DFT results

crystal  space group  theory  remark  heat of formation [eV atom⁻¹]  measured
rhombohedral Bi2Ag3KRb2  R-3m, No. 166  MACE-MPA-0 (machine-learned potential)  -  -0.25  -
rhombohedral NbV4  R-3m, No. 166  MACE-MPA-0 (machine-learned potential)  -  0.04  -
CoGa3  P42/mnm  DFT-r2SCAN  -  -0.20  formation enthalpy -117.6 kJ/mol (powder, 298 K, direct synthesis calorimetry)
rhombohedral Al2Ga3In2P7  R3m, No. 160  optB88-vdW  doubtful: it includes the strain energy of another functional's geometry  -0.42  -
tetragonal CuMnYP2  I-4m2, No. 119  DFT-PBEsol  not the ground state  -0.81  -
tetragonal Au6PtMg  I4/mmm, No. 139  DFT-PBEsol  -  -0.24  -
rhombohedral CrCdF6  R-3, No. 148  DFT-PBEsol  -  -2.34  -
hexagonal Ga2MgSiO6  P-6m2, No. 187  rev-vdW-DF2  -  -2.18  -